In experiments on unstrained SiO2 (P63/mmc), the volume is 15.23 Å³/atom (diffraction).
Q: What does non-SCC DFTB (tight binding) give for β-tridymite silicon(IV) oxide (-2% equibiaxial strain in (112̄0))?
A: The mean atomic volume is 15.9 A^3/atom.

Q: What does LDA give for AlSiGeTaO₈ (I4̄m2) (+1% equibiaxial strain in (001))?
A: The mean atomic volume is 10.0 A^3/atom.

Task: estimate the PET-MAD-S 1.6 (machine-learned potential) result for Ni₆Ge₂P (P6̄2m) (pressurized to 6 GPa).
Answer: mean atomic volume 11.1 A^3/atom

Q: What does r2SCAN give for BST 50/50 (R3m)?
A: The mean atomic volume is 12.5 A^3/atom.